Calculated properties

- TaAgO$_{3}$ (space group #221): GGA-PBEsol reciprocal of the direction-averaged inverse hole effective mass 1.596 m₀
- AuBr (space group #141), under 6 GPa: HSE06 hybrid DFT calculated band gap 1.23 eV
- LaTiNSe2 (space group I212121): r2SCAN meta-GGA (remark: doubtful: it includes the strain energy of another functional's geometry) heat of formation -1.63 eV/atom
- Ta2NbPO10 (space group Pmm2), on the lattice of Ta2NbVO10: GGA-PBEsol mean distance to the closest neighbouring atom 1.818 Å, average P-site bond length (5 nearest neighbors) 1.743 Å
- zinc-blende SnC (space group F-43m): MS2 electron effective mass 0.07 m₀
- GeSi7C8 (space group Pm): PET-OMAD-S (machine-learned potential) shear modulus (VRH average) 171.2 GPa, Young's modulus (Voigt–Reuss–Hill average) 403.3 GPa, Hill-averaged Poisson ratio 0.178, H$_{V}$ (empirical estimate) 25.84 GPa, v$_{L}$ (polycrystal) 11.02 km/s, shear sound speed (polycrystalline) 6.897 km/s
- Al$_{2}$ScN$_{3}$ (space group #71): HSE06 hybrid DFT calculated band gap 2.62 eV
- AlGa$_{4}$NAs$_{4}$ (space group #119): PBE+D3(BJ) (remark: doubtful: the gap is so narrow that the bands may be inverted) reciprocal of the direction-averaged inverse hole effective mass 0.078 m₀
- NiCoGeSi (space group #4): PET-OMat-S (machine-learned potential) incompressibility 170 GPa
- FePt2 (space group P-3m1): PET-OMat-S (machine-learned potential) heat of formation -0.18 eV/atom
- Nd3Co11B4 (space group P6/mmm): GGA-PBE atomic volume 12.3 Å³/atom; vs measured: volume = 12.37 Å³/atom (diffraction)
- Sr3Hf2SnO9 (space group P-3m1), +1.6% biaxial strain in the (0001) plane: GGA-PBEsol (remark: doubtful) energy relative to the unstrained structure 6.281 meV/atom
- PbInPtCd (space group #216): PBE+SOC calculated band gap 0.00 eV
- PbGe$_{2}$C (space group #160): MACE-MPA-0 (machine-learned potential) atomic volume 21.1 Å³/atom
- ZrC (space group #216), constrained to the SnC lattice: DFT-LDA shear modulus (VRH average) 33.95 GPa, Young's modulus (Voigt–Reuss–Hill average) 94.95 GPa, elastic tensor component C$_{11}$ 180.1 GPa, elastic tensor component C$_{12}$ 143.7 GPa, elastic tensor component C$_{44}$ 51.40 GPa; vs measured: unstrained ZrC (Fm-3m): shear modulus = 172 GPa (single crystal, 298 K, carbon-deficient, C/Zr 0.94-0.89); unstrained ZrC (cubic, Fm-3m): Young's modulus = 407 GPa (polycrystal, 293 K)
- Fe3Co (space group Imm2): GGA-PBEsol (remark: doubtful) heat of formation 0.03 eV/atom